DFT results

When BaTiO3 (P4mm) is measured, the electron mass is 6.5 m_e. Calculations on cubic BaTiO3 [Pm-3m] with DFT (r2SCAN) yield a CBM effective mass of 0.64 m0.
In experiments on FeS (P4/nmm), the volume is 17.03 Å³/atom (298 K, diffraction). Calculations on mackinawite (iron monosulfide) with DFT-LDA yield an atomic volume of 15.1 A^3/atom.
With HSEsol, we obtain for trigonal Mn2ZnTe3 [P-3m1] (-1.5% uniaxial strain along [0001]) a calculated electronic band gap of 0.00 eV.
Calculations on rhombohedral TaNb2N3 [R32] (-3% biaxial strain in the (0001) plane) with DFT (PBE) yield an atomic volume of 10.4 A^3/atom.
In experiments on CdGeAs2 (I-42d), the density is 5.6 g/cm³ (crystalline state). With DFT (PBE), we obtain for CdGeAs2 [Fdd2] an a of 8.554 Å, a cell length b of 8.556 Å, a cell parameter along the c axis of 11.48 Å, a crystallographic density Dx of 5.294 g/cm³ and a mean NN distance of 2.531 Å.
Calculations on Tl2SnCl6 [Fm-3m] with DFT-LDA yield a calculated minimum direct energy gap of 2.211 eV.
With rev-vdW-DF2, we obtain for trigonal Ge2As2Te5 [P-3m1] (+1% biaxial strain in the (0001) plane) an elastic strain energy of 1.416 meV per atom and a mean in-plane stress σ∥ (positive = tensile) of 0.833 GPa.
Calculations on rhombohedral strontium nitride fluoride [R-3m] with PET-MAD-S 1.6 (machine-learned potential) yield a lowest optical phonon frequency at Γ (imaginary shown as negative) of 109.0 cm^-1.
With revPBE, we obtain for α-manganous sulfide [Fm-3m] (+1.2% biaxial strain in the (001) plane) (remark: not the ground state) a calculated electronic band gap of 0.00 eV.
Calculations on orthorhombic W2Mo [Fmmm] (+1.5% uniaxial strain along [010]) with DFT (r2SCAN) yield a longest W bond length in the first coordination shell of 2.766 Å and an average Poisson strain of -0.400 %.
Calculations on monoclinic ordered Ga0.5Al0.5As0.875Sb0.125 [Pm] with PET-OMAD-S (machine-learned potential) yield a G_Hill of 35.75 GPa and a VRH Young's modulus of 90.20 GPa.
Measurements on MnFe2O4 (Fd-3m) find an ordered moment of 4.6 μB (spinel, powder, for Mn, 4.2 K, mean over tetrahedral A site, about 81% Mn, rest Fe, neutron diffraction). Calculations on spinel manganous ferrite [Fd-3m] with SCAN yield an electronic density of states near the Fermi level (within about 0.4 eV) of 0.133 states/eV per atom, a near-EF spin polarization of -99.34 % and a maximum spin magnetic moment on a single atom of 4.120 Bohr magnetons.